Calculated properties

According to GGA-PBE, HfWO5 [I4mm] has a mean atomic volume of 19.7 A^3/atom.
According to GGA-PBE, cubic BaTiO3 [Pm-3m] (+2% biaxial strain in the (111) plane) has a mean atomic volume of 13.5 A^3/atom. Experimentally, unstrained BaTiO3 (Pm-3m) has a volume of 12.86 Å³/atom (diffraction).
At the GGA-PBE level, VMoAs2 [P3m1] shows a mean atomic volume of 15.8 A^3/atom.
According to CHGNet 0.3.0 (machine-learned potential), Eu2STe [P4/mmm] has a mean atomic volume of 30.9 A^3/atom.